DFT results

cadmium selenochromite spinel was studied in r2SCAN+U, where its volume equals 22.7 Å³ per atom. Experimentally, it has a volume of 22.12 Å³/atom (diffraction). Within r2SCAN+rVV10, Bi₄Sc₅Se [I4/mmm] is found to have a B_0 of 69 GPa. Within r2SCAN, ordered Mg₀.₂Zn₀.₈O [P3m1] is found to have an electronic dielectric permittivity ε_el (r2SCAN meta-GGA) of 3.96. Within r2SCAN+rVV10, As₂SeS₂ [P2₁/c] is found to have a B_0 of 21 GPa. CaVO2 [R-3m] was studied in r2SCAN+rVV10, where its mass density equals 4.50 g/cm³, its decomposition energy (negative if stable) equals 32 meV per atom and its crystal binding energy relative to isolated atoms equals 5.98 eV per atom. SnNi₈ [I4/mmm] was studied in r2SCAN, where its formation energy equals -0.01 eV per atom. Within HSE06, Zn2Ge2AsP3 [C2] is found to have a net magnetization of 0.00 μB/atom. Within r2SCAN, the (310) face of Sc₅Te₄ [I4/m] is found to have a work function of 3.16 eV. Within r2SCAN+rVV10, MgAg₂SiSe₄ [I-42m] is found to have a mass density of 4.89 g/cm³, a decomposition energy (negative if stable) of 55 meV per atom and a crystal binding energy relative to isolated atoms of 3.55 eV per atom. Within LDA, the (11-22) surface of TiS [P-6m2] is found to have a work function of 3.46 eV. orthorhombic perovskite NbSrO₃ was studied in r2SCAN+rVV10, where its formation energy equals -3.16 eV per atom. Within r2SCAN+rVV10, Sn₇CrZn₈Ag₁₆Te₈S₂₄ [Cm] is found to have a G-modulus of 16 GPa and a modulus of elasticity of 44 GPa. TbLiS₂ [R-3m] was studied in r2SCAN, where its energy cost of the most favourable interchange of two atoms of different species equals 0.66 eV. NiSi₃ [P2₁/m] was studied in r2SCAN, where its net magnetization equals 0.00 μB/atom. HfRaO₃ [Pm-3m] was studied in r2SCAN, where its net magnetization equals 0.00 μB/atom. Within HSEsol, Ag₂CaTe₂ [P-3m1] is found to have a net magnetization of 0.00 μB/atom.